| Crystal | Space group | Case | Method | Remark | Result | experiment |
|---|---|---|---|---|---|---|
| MoSi4C5 | P3m1 | - | PBEsol | - | ΔE_f 0.0 eV per atom | - |
| ScInO3 | R32 | +3% biaxial strain in the (0001) plane, other dimensions held | PBE | - | strain energy E_s 27.42 meV atom⁻¹; mean in-plane normal stress in the tension-positive convention 10.66 GPa | - |
| AgCo2Ni intermetallic | Pmm2 | - | vdW-DF-C09 | - | ΔE_f 0.3 eV per atom | - |
| Si7Ge4Sn3 | Cm | - | PBE | - | calculated minimum direct band gap 0.362 eV | - |
| lead tin titanium oxide (Pb3SnTi2O9) | Cm | -0.5% [010] uniaxial strain | r2SCAN+SOC | doubtful: the cell isn't fully relaxed | effective mass of electrons 1.62 m0 | - |
| MgRh6P4 | P-6m2 | -1% biaxial strain in the (0001) plane | r2SCAN | - | mean atomic volume 14 A^3/atom | unstrained MgRh6P4 (P-6m2): volume = 13.69 Å³/atom (diffraction) |
| YSc2GaN4 | R3m | - | PET-OMAD-S (machine-learned potential) | - | bulk modulus 190 GPa | - |
| ordered Hf0.25Ti0.75Si | Pmmm | +4.5% [001]/[100] shear strain | PBEsol | - | density of electronic states g(E) within roughly 0.2 eV on either side of the Fermi level 0.563 states/eV per atom; strain energy E_s 14.52 meV atom⁻¹; tangential stress 6.993 GPa | - |
| marcasite-type ruthenium diarsenide | Pnnm | -0.75% [010] uniaxial strain | PBEsol | - | lowest optical-branch frequency at the BZ center (negative for an imaginary mode) 128.3 1/cm | - |
| thallium tetrafluoroaluminate (TlAlF4) | I4/mcm | - | PBEsol | - | hole effective mass (harmonic mean over directions) 1.302 m0 | - |
| tungsten rhenium sulfide (WReS4) | - | 2D form | HSE06 | doubtful: this k-mesh is coarse for a metal | electron work function 4.4 eV | - |
| BaPbF2I2 | R-3m | - | RPBE | without LO-TO splitting | highest phonon wavenumber at q = 0 (without LO–TO splitting) 192 1/cm | - |
| Be3CdS3Se | R3m | in the unit cell of Be3ZnS3Se | PBEsol | - | hole effective mass (harmonic mean over directions) 0.493 m0 | - |
| cubic pyrochlore calcium pyrotantalate | - | - | PBEsol | - | unit-cell edge length a 10.42 Å; ρ 6.499 g/cm3; average nearest-neighbour interatomic distance 2.051 Å; shortest O nearest-neighbour distance 1.974 Å; d_max from O to its first coordination shell 2.257 Å | a = 10.37 Å (diffraction) |
| rutile nickel difluoride | P4_2/mnm | +0.8% [110] uniaxial strain | PBEsol+U | - | magnetic moment per atom 0.0 μB per atom | - |
| iridium cobalt silicide (IrCo3Si4) | R3 | - | rVV10 | - | bulk modulus 216 GPa | - |
| rock-salt titanium mononitride | - | +2% [001] uniaxial strain | LDA | - | N(E_F) 0.399 states/eV per atom; average Fermi velocity 7.440 10⁵ m/s; strain energy E_s 7.083 meV atom⁻¹; longitudinal stress in uniaxial tension (+) or compression (−) 11.68 GPa | - |
| zirconium tantalum nitride (Zr2TaN3) | P-3m1 | - | AM05 | - | density of electronic states g(E) within roughly 0.2 eV on either side of the Fermi level 0.371 states/eV per atom | - |
| ordered Hf0.8Zr0.2C | R-3m | (0001) plane strained biaxially by -1% | PBE | - | density of electronic states g(E) within roughly 0.2 eV on either side of the Fermi level 0.142 states/eV per atom; strain energy E_s 4.273 meV atom⁻¹; mean in-plane normal stress in the tension-positive convention -5.396 GPa | - |
| Si7C4Ge3 | Imm2 | -2.4% biaxial strain in the (001) plane | PBEsol | doubtful | strain energy E_s 12.14 meV atom⁻¹ | - |
| monoclinic hafnium dioxide | - | (001) plane strained biaxially by +1.2% | r2SCAN+rVV10 | doubtful | hole effective mass (harmonic mean over directions) 2.418 m0 | - |
| thenardite (anhydrous sodium sulfate) | - | (001) plane strained biaxially by +4.5% | HSE06 | - | calculated minimum direct band gap 6.671 eV | - |
| InGaSSe | - | 2D form, isotropic in-plane strain of +0.5% | PBEsol | - | effective mass of electrons 0.21 m0 | - |
| scheelite-type sodium lanthanum tungstate | I-4 | +2% [001] uniaxial strain | PBE | - | effective mass of electrons 1.78 m0 | - |